PET-MAD-S 1.6 (machine-learned potential) gives La2Ag4MgCd [P4/mmm, no. 123] (remark: without LO-TO splitting) a maximum zone-center phonon frequency (no LO-TO splitting) of 167 cm⁻¹.
rev-vdW-DF2 predicts that NbW2MoSe8 [Pmm2, no. 25] (+1% [001] uniaxial strain) has a longest Se bond length in the first coordination shell of 2.605 Å and an average strain perpendicular to the loading direction of -0.225 %.
DFT (PBEsol) gives a free-standing 2D crystal of Ge a mean distance to the closest neighbouring atom of 2.333 Å, a thickness d from the bottommost to the topmost atom of 0.000 Å, a lattice parameter a of 4.040 Å and an average distance from the Ge site to its 3 nearest neighbors of 2.333 Å.
DFT-LDA predicts that MnFe2 [C2/m, no. 12] (-2.4% [001] uniaxial strain) has a magnetic moment of 0.00 μB per atom.
PET-MAD-S 1.6 (machine-learned potential) gives WMo2N3 [Cmc2_1, no. 36] (at a pressure of 10 GPa) a volume of 9.7 Å^3/atom.
DFT (PBE) predicts that Fe20B6Sn3 [Fm-3m, no. 225] has a heat of formation of -0.15 eV/atom.
MACE-MPA-0 (machine-learned potential) predicts that ScBAs2 [Cm, no. 8] has a bulk elastic modulus of 63 GPa.
r2SCAN meta-GGA gives ScBPAs [R3m, no. 160] an electron effective mass of 0.52 m_0.
mBJ gives InCu7O4 [C2/m, no. 12] a computed lowest direct bandgap of 0.786 eV.
SevenNet-l3i5 (machine-learned potential) gives Hf3CrN4 [Pm-3m, no. 221] (remark: without LO-TO splitting) a maximum zone-center phonon frequency (no LO-TO splitting) of 449 cm⁻¹.
revTPSS gives Pb2HfSnO6 [P4/mmm] (at 15 GPa) a volume of 12.8 Å^3/atom.
DFT (PBEsol) predicts that Cd2HgS3 [Imm2, no. 44] (under biaxial strain of -2.25% in the (001) plane, other dimensions fixed) has a computed Eg of 0.50 eV.
Experiment gives ScH2 (Fm-3m) a formation enthalpy of -200 kJ/mol. DFT (PBE) predicts that fluorite-type ScH2 has a heat of formation of -0.67 eV/atom.
DFT (PBE) predicts that a sheet of VO2 (on the lattice of WO2) (remark: without LO-TO splitting) has a maximum zone-center phonon frequency (no LO-TO splitting) of 708 cm⁻¹.
r2SCAN+rVV10 gives Bi4SeTe5 [Cm, no. 8] (at a pressure of 4 GPa) an electronic DOS in a window of about ±0.2 eV centered on the Fermi energy of 0.038 states/eV per atom.
PET-OMat-S (machine-learned potential) predicts that CsSrI3 [Pm-3m, no. 221] has a bulk elastic modulus of 13 GPa.
DFT-LDA gives SiGa [P6_3mc, no. 186] (at a pressure of 2 GPa) an electronic DOS in a window of about ±0.2 eV centered on the Fermi energy of 0.354 states/eV per atom and a mean Fermi velocity ⟨vF⟩ of 9.786 10⁵ m/s.
In experiments on Cs2LiVS4 (Fddd), the volume is 29.98 Å³/atom (diffraction). PET-OMat-S (machine-learned potential) predicts that Cs2LiVS4 [Fddd, no. 70] has a volume of 32.3 Å^3/atom.
DFT (PBEsol) predicts that Nb2AsP [Imm2] has a lattice parameter a of 3.354 Å, a b lattice parameter of 3.403 Å, a lattice constant c of 11.45 Å, a volumetric mass density of 7.415 g/cm^3, a mean distance to the closest neighbouring atom of 2.541 Å and a minimum first-shell distance around Nb of 2.515 Å.
DFT (PBE) gives MgCdTe2 [P3m1, no. 156] a lowest q = 0 optical phonon frequency ν_opt (minus sign if imaginary) of 31.79 cm⁻¹.
DFT (PBE) predicts that PbTiTa2Se8 [Cm, no. 8] has a heat of formation of -0.62 eV/atom.
DFT (PBEsol) predicts that InGaAlN3 [Cc, no. 9] has a volume of 12.2 Å^3/atom.
As measured, ZrSi (phase not stated) has a density of 5.65 g/cm³ (X-ray). DFT-LDA gives ZrSi [Cmmm, no. 65] a volumetric mass density of 5.755 g/cm^3, a mean distance to the closest neighbouring atom of 2.723 Å, a lattice parameter a of 3.865 Å, a b lattice parameter of 4.644 Å, a lattice constant c of 3.836 Å and an average distance from the Zr site to its 12 nearest neighbors of 2.919 Å.
DFT (PBE) predicts that a free-standing 2D crystal of Nb2S3Se (+1.2% in-plane biaxial strain) (remark: doubtful) has an electron work function of 6.02 eV.